First-principles data

crystal  symmetry  system  measured  functional  remark  result
B₂CeCo₃  No. 191  -  a = 5.057 Å (298 K)  LDA  -  unit cell dimension a 4.937 Å; unit-cell parameter c 2.956 Å
Cu2CoSnS4  I-42m  -  -  GGA-PBE  -  spin moment at the Co site 1.95 Bohr magnetons
wurtzite SZn  No. 186  -  volume = 19.81 Å³/atom (diffraction)  r2SCAN+D3  -  mean atomic volume 19.3 Å^3/atom
Cu₂GeSe₄Zn  No. 82  on the r2SCAN structure  band gap = 1.38 eV (powder, diffuse reflectance)  HSE06  -  calculated VBM–CBM gap 1.02 eV
full-Heusler Co₂SnTi  -  -  ordered moment = 1.03 μB (for Co, Moment per Co)  r2SCAN+D4  -  spin moment at the Co site 1.24 Bohr magnetons; spin moment at the Ti site 0.22 Bohr magnetons
Cs2PdSe8  I41/acd  -  -  PBE0  -  calculated smallest valence-to-conduction band separation at the same k-point 2.92 eV
spinel Cr₂S₄Zn  No. 227  -  -  RPBE  without LO-TO splitting  highest Γ-point phonon frequency 356 cm⁻¹
In₆S₇  No. 11  -  volume = 22.86 Å³/atom (diffraction)  GGA-PBE  -  mean atomic volume 24.1 Å^3/atom
Ba3V4O13  C2/c  -  volume = 16.68 Å³/atom (diffraction)  LDA  -  mean atomic volume 15.8 Å^3/atom
B2 TmZn  -  -  C44 = 52.2 GPa (300 K)  r2SCAN+D3  -  C33 112 GPa; C44 59.4 GPa; C66 59.4 GPa
olivine Co₂O₄Si  -  -  volume = 10.62 Å³/atom (diffraction)  GGA-PBEsol  -  mean atomic volume 10.0 Å^3/atom
P₂Se₅  No. 14  -  volume = 26.97 Å³/atom (295 K, diffraction)  HSE06+D3  -  mean atomic volume 24.8 Å^3/atom
Bi₂Pb₃S₆  No. 63  -  volume = 25.89 Å³/atom (diffraction)  vdW-DF-cx  -  mean atomic volume 25.5 Å^3/atom
NiSi₃Y  No. 65  -  -  rVV10  -  E_f -0.59 eV per atom
B₈Ce₁₅N₂₅  No. 167  -  -  RPBE  -  spin moment at the Ce site 0.46 Bohr magnetons
Cs₂Se₈Sn₃Zn  No. 19  -  volume = 32.44 Å³/atom (293 K, diffraction)  SCAN  -  mean atomic volume 34.2 Å^3/atom
Bi2Fe4O9  Pbam  -  Bi2Fe4O9 (Pbam): smallest direct gap = 2.8 eV (film, optical)  PBE0  -  calculated smallest valence-to-conduction band separation at the same k-point 4.36 eV
cubic O₃SrTi  -  -  C44 = 123.6 GPa (cubic, single crystal)  MS2  -  C33 351 GPa; C44 120 GPa; C66 120 GPa
malayaite (CaO₅SiSn)  -  -  volume = 12.16 Å³/atom (diffraction)  r2SCAN, at 300 K with vibrations  -  mean atomic volume 12.4 Å^3/atom
marcasite-type OsP₂  -  -  a = 5.084, b = 5.874, c = 2.904 Å (120 K, diffraction, on the paper's own axes)  r²SCAN  -  unit cell dimension a 5.107 Å; b-axis lattice constant 5.914 Å; unit-cell parameter c 2.944 Å
BeI2  I41/acd  -  volume = 33.01 Å³/atom (diffraction)  revPBE  it relaxed far from the starting structure  mean atomic volume 44.4 Å^3/atom
AsSb  No. 160  -  a = 4.066, c = 10.889 Å (single crystal, 295 K, single-crystal X-ray diffraction)  HSE06  -  unit cell dimension a 4.041 Å; unit-cell parameter c 11.103 Å
monoclinic GeP  No. 12  on the r2SCAN+rVV10 structure  band gap = 0.9 eV  HSE06 with spin-orbit coupling  -  calculated VBM–CBM gap 1.11 eV
L21 CuRh₂Sn  -  -  volume = 14.51 Å³/atom (diffraction)  SCAN  -  mean atomic volume 14.4 Å^3/atom
Ru2TiSi  Fm-3m  -  -  revPBE+D3  -  mean atomic volume 12.8 Å^3/atom
AsCV₂  No. 194  -  -  r²SCAN  -  cohesion energy 5.58 eV per atom
rock-salt BaSe  Fm-3m  -  -  B3LYP  -  polycrystalline shear modulus G 21.7 GPa; aggregate Young's modulus 53.8 GPa; effective isotropic Poisson ratio 0.243; C11 75.5 GPa; C12 14.5 GPa; C13 14.5 GPa
B2 GaRh  No. 221  -  formation enthalpy = -146.4 kJ/mol (powder, high-temperature direct synthesis calorimetry)  r2SCAN0  -  E_f -1.02 eV per atom
CaWO4  I41/a  on the r2SCAN structure  -  G0W0 and the Bethe-Salpeter equation, for the lowest exciton, which may be dark or indirect  -  calculated optical (excitonic) gap 5.06 eV
RhSn₂  No. 140  -  a = 6.41, c = 5.65 Å (CuAl2 type (C16))  optB86b-vdW  -  unit cell dimension a 6.446 Å; unit-cell parameter c 5.725 Å
rock salt LaSe  -  -  formation enthalpy = -398.5 kJ/mol (298.15 K, derived from measured atomisation enthalpy, Knudsen effusion mass spectrometry)  LDA  -  E_f -2.05 eV per atom
Heusler Mn2VGa  Fm-3m  -  a = 5.905 Å (L21, 298 K)  revTPSS  -  unit cell dimension a 5.753 Å